As measured, CdSe (P63mc) has a bulk modulus of 53.4 GPa. At the PET-OMat-S+D3(BJ) (machine-learned potential) level, sphalerite-type CdSe shows an incompressibility of 50 GPa.
At the PET-OMat-S (machine-learned potential) level, Mn2ZnS3 (No. 15) (remark: not the ground state) shows an incompressibility of 62 GPa.
According to SevenNet-l3i5 (machine-learned potential), cubic Ca2Si has an incompressibility of 35 GPa.
According to SevenNet-0 (machine-learned potential), CdSiCS (No. 156) has an incompressibility of 123 GPa.